Calculated properties

the (110) ZrSi2-type HfGe<sub>2</sub> surface (t<sub>film</sub> = 7.3 Å) was studied in r2SCAN meta-GGA, where its calculated bandgap equals 0.00 eV. Measurements on bulk HfGe2 (Cmcm) find a band gap of 0 eV (a metal, no gap).
A Sn-on-Al substitution in AlTiLa<sub>3</sub>S<sub>7</sub> in P6<sub>3</sub> (1 out of 4) was studied in GGA-PBEsol, where its near-Fermi-level density of states (DOS, window half-width ≈ 0.4 eV) equals 0.329 states/eV per atom, its spin polarization near the Fermi level equals 42.56 %, its total magnetic moment per cell equals 7.371 μB and its maximum local spin moment equals 1.005 μB.
A neutral Cu antisite on the Ga site in Ga<sub>2</sub>Cu<sub>7</sub>Ca<sub>3</sub> in C2/m (36-atom host supercell) was studied in GGA-PBEsol, where its near-Fermi-level density of states (DOS, window half-width ≈ 0.4 eV) equals 0.470 states/eV per atom.
Within r2SCAN meta-GGA, a Li-on-Ti substitution in NiAs-type TiS (1 out of 18) is found to have a near-Fermi-level density of states (DOS, window half-width ≈ 0.4 eV) of 0.657 states/eV per atom.
Within MACE-MPA-0 (machine-learned potential), the (100) surface of Ta3Nb2Fe in Cmmm (9.0 Å film) is found to have a surface energy σ of 2.14 J/m².
A Cr-on-Nb substitution in L10 IrNb (1 out of 16) was studied in r2SCAN meta-GGA, where its near-Fermi-level density of states (DOS, window half-width ≈ 0.4 eV) equals 0.721 states/eV per atom.
The (10-10) surface of Y2ZrZn3 in P-3m1 (4.2 Å film) was studied in HSE06 hybrid DFT (remark: doubtful: it includes the strain energy of another functional's geometry), where its surface energy σ equals 1.33 J/m².
Within HSE06 hybrid DFT, the (10-10) Cu<sub>3</sub>Ti<sub>2</sub>Si surface in P6<sub>3</sub>/mmc (t<sub>film</sub> = 4.2 Å) (remark: doubtful) is found to have an E<sub>vac</sub> − E<sub>F</sub> of 4.01 eV.
The (001) surface of Ta5NbMo6 in Immm (6.8 Å film) was studied in HSE06 hybrid DFT (remark: doubtful: it includes the strain energy of another functional's geometry), where its surface energy σ equals 3.13 J/m².
the (110) SnAuCa<sub>4</sub>N<sub>2</sub> surface in Amm2 (t<sub>film</sub> = 7.1 Å) was studied in HSE06 hybrid DFT, where its calculated bandgap equals 0.00 eV.
Within HSE06 hybrid DFT, the (010) MgTe<sub>2</sub> surface in Pnnm (t<sub>film</sub> = 10.6 Å) is found to have a surface energy σ of 0.29 J/m².
A Ge-on-Al substitution in V-phase AlSc<sub>2</sub>Si<sub>2</sub> (1 out of 6) was studied in HSE06 hybrid DFT, where its near-Fermi-level density of states (DOS, window half-width ≈ 0.4 eV) equals 0.325 states/eV per atom.
Within PET-OMAD-S (machine-learned potential), Y4Se3STe2 in C2 is found to have an atomic volume of 30.3 Å^3/atom.
the (11-20) InPt<sub>2</sub>Ba surface in P6<sub>3</sub>/mmc (t<sub>film</sub> = 11.6 Å) was studied in HSE06 hybrid DFT (remark: doubtful), where its near-Fermi-level density of states (DOS, window half-width ≈ 0.2 eV) equals 0.466 states/eV per atom.
Within GGA-PBEsol, the (100) surface of Ti3CN2 in P4/nmm (7.5 Å film) is found to have an E<sub>vac</sub> − E<sub>F</sub> of 3.38 eV.
Within v2-sregTM, the (11-20) AlB<sub>3</sub>P<sub>2</sub>As<sub>2</sub> surface in P3m1 (t<sub>film</sub> = 8.4 Å) is found to have a conduction band minimum below the vacuum level of 4.54 eV.
The (11-20) surface of RbNaTlBi in R3m (7.9 Å film) was studied in HSE06 hybrid DFT, where its conduction band minimum below the vacuum level equals 2.49 eV.
The (001) surface of RuAl2 in I4/mmm (16.8 Å film) was studied in HSE06 hybrid DFT, where its calculated bandgap equals 0.00 eV. When bulk RuAl2 (Fddd) is measured, the band gap is 0.3 eV (polycrystal, 95% dense, Arrhenius fit of resistivity above 500 K).
Within r2SCAN+D3(BJ), a neutral Pt antisite on the S site (site 5 of 8) in Nb<sub>2</sub>TiPtS<sub>8</sub> in P3m1 (36-atom host supercell) is found to have an average displacement of first-nearest-neighbor atoms away from the defect site of 0.044 Å and a largest displacement of a host atom of 0.122 Å.
Within r2SCAN meta-GGA, Sn<sub>4</sub>GeC<sub>3</sub> in P-43m is found to have a ρ of 6.404 g/cm^3, a mean nearest-neighbour (NN) spacing of 2.284 Å, a unit-cell parameter a of 5.329 Å, a mean interatomic distance between carbon and its 4 nearest neighbouring atoms of 2.257 Å and a mean interatomic distance between germanium and its 4 nearest neighbouring atoms of 2.476 Å.
Within PET-OMat-S (machine-learned potential), CrPdO<sub>4</sub> in I4<sub>1</sub>md is found to have an atomic volume of 10.4 Å^3/atom.
Within GGA-PBEsol, a (111) surface slab of Pd<sub>3</sub>V (~11 Å thick, outermost Pd replaced by Pt) is found to have a near-Fermi-level density of states (DOS, window half-width ≈ 0.2 eV) of 1.001 states/eV per atom, a spin polarization near the Fermi level of 70.38 % and a maximum local spin moment of 1.214 μB.
The (10-10) surface of CoSnF6 in R-3 (6.0 Å film) was studied in HSE12, where its maximum local spin moment equals 2.713 μB.
Within GGA-PBEsol, the (101) NiGe<sub>4</sub> surface in P4/nbm (t<sub>film</sub> = 3.8 Å) is found to have a mean nearest-neighbour (NN) spacing of 2.332 Å, a distance between the top and bottom atomic planes of the slab of 2.299 Å and a minimum nearest-neighbour distance of 2.319 Å.
Pt<sub>2</sub>MoSi<sub>3</sub> in Pmc2<sub>1</sub> was studied in revTPSS (remark: doubtful: it includes the strain energy of another functional's geometry), where its ΔE<sub>f</sub> equals -0.69 eV/atom.
Ga<sub>2</sub>Au<sub>2</sub>Sb in P6<sub>3</sub>/mmc was studied in r2SCAN meta-GGA, where its atomic volume equals 21.0 Å^3/atom.
A N-on-P substitution in Al<sub>2</sub>Ga<sub>4</sub>PAs<sub>5</sub> in R3 (1 out of 4) was studied in r2SCAN meta-GGA, where its calculated largest spacing between adjacent energy levels near the Fermi level equals 0.828 eV and its calculated energy gap between occupied and unoccupied states equals 0.828 eV.
Within r2SCAN+rVV10, Sn substituting for In in Mg8Ag2In in Imm2 (1 in 4) is found to have a near-Fermi-level density of states (DOS, window half-width ≈ 0.4 eV) of 0.301 states/eV per atom.
Within MACE-MPA-0 (machine-learned potential), RhSrO<sub>6</sub>I in P312 is found to have a bulk modulus B of 79 GPa.
Within vdW-DF3-opt2, the (110) HfCuTlS<sub>3</sub> surface in Cmcm (t<sub>film</sub> = 10.6 Å) (remark: doubtful: it includes the strain energy of another functional's geometry) is found to have a surface energy σ of 0.69 J/m².
Within DFT-LDA, MnS<sub>6</sub>F<sub>2</sub> in C2/m (remark: not the ground state) is found to have a calculated bandgap of 0.82 eV.
Within r2SCAN meta-GGA, a Pb-on-Cd substitution in sphalerite-type CdSe (1 out of 16) is found to have a calculated largest spacing between adjacent energy levels near the Fermi level of 0.929 eV and a calculated energy gap between occupied and unoccupied states of 0.929 eV. In the lab, undoped CdSe (sphalerite, F-43m) shows a band gap of 1.7 eV (300 K, direct).